First-principles data

| Crystal | Symmetry | System | observed | Theory | Remark | E_form [eV/atom] |
|---|---|---|---|---|---|---|
| Fe12BaO19 | P63/mmc, No. 194 | - | - | revPBE | - | -1.27 |
| rock-salt ThC | Fm-3m, No. 225 | r2SCAN-optimized structure | formation enthalpy -29.6 kcal/mol (298.15 K, combustion calorimetry) | RPA | - | -0.39 |
| AuBe5-type ZrNi5 | F-43m | - | formation enthalpy -210 kJ/mol | HSE06+D3 | - | -0.34 |
| TiS3 | P21/m, No. 11 | - | - | BLYP | it relaxed far from the starting structure | -0.96 |
| red lead (Pb3O4) | - | - | formation enthalpy -171.7 kcal/mol (red lead, 298 K) | B3LYP | - | -1.09 |
| θ-Fe4Al13 | C2/m | - | - | B3LYP | - | -0.22 |
| A15 IrV3 | Pm-3n, No. 223 | - | - | revPBE+D3 | - | -0.49 |
| GaYBa2Te5 | Cmc21, No. 36 | - | - | vdW-DF2 | - | -1.38 |
| LaPO4 | P21/c, No. 14 | - | formation enthalpy -1912.5 kJ/mol (monoclinic, 298 K) | MS2 | - | -3.13 |
| YTe3 | Cmcm | - | - | DFT-PBE | - | -0.93 |
| A-type Pr2O3 | P-3m1 | - | formation enthalpy -1820 kJ/mol (A-type (hexagonal), 298.15 K) | r2SCAN0 | - | -3.62 |
| scheelite-type WCaO4 | - | - | formation enthalpy -1624.2 kJ/mol (scheelite, 298 K) | rev-vdW-DF2 | - | -2.82 |
| Ga3Fe | P42/mnm, No. 136 | - | formation enthalpy -99.2 kJ/mol (powder, 298 K, direct synthesis calorimetry) | PBE0 | - | 0.03 |
| titanite-type CaSi2O5 | - | - | CaSi2O5 (P-1): formation enthalpy -2483 kJ/mol (by high-temperature oxide melt calorimetry) | DFT (LDA) | - | -3.29 |
| zinc-blende GaSb | - | - | formation enthalpy -41.9 kJ/mol | r2SCAN+D4 | - | -0.21 |
| magnesite (MgCO3) | - | - | formation enthalpy -266 kcal/mol (298 K) | revPBE | - | -1.89 |